Computed values

tetragonal ordered Mg0.2Zn0.8O in I-4, #82 by r²SCAN -> ΔEf -1.87 eV atom⁻¹
trigonal YKS2 in P-3m1, #164, cell parameters taken from KBiS2 by rMS-RPBEl -> calculated band-gap energy 3.00 eV; vs expt.: YKS2 (R-3m): band gap = 4.01 eV (doped, band edge in photoluminescence excitation)
triclinic Hf2Te2Se5S3 in P1, #1 by SCAN -> calculated band-gap energy 0.86 eV
triclinic Nb2Cu3O8 in P-1, #2 by PBEsol+DMFT (remark: not the ground state) -> maximum dynamically screened moment of a d shell in the paramagnetic state 0.926 μ_B, largest instantaneous d-shell magnetic moment 0.978 μ_B